PET-OMAD-S (machine-learned potential) run on Cu2O (R-3m), +1.2% uniaxial strain along [1-100] (remark: without LO-TO splitting) finished: ω_max(Γ) = 710 cm-1; vs observed: unstrained Cu2O (cuprite, Pn-3m): highest zone-centre phonon 605 cm⁻¹ (single crystal, infrared reflectance with Kramers-Kronig transformation)
DFT-PBE run on CN2Nb2Ta (P3m1, no. 156) finished: density of states within about 0.2 eV of the Fermi energy = 0.397 states/eV per atom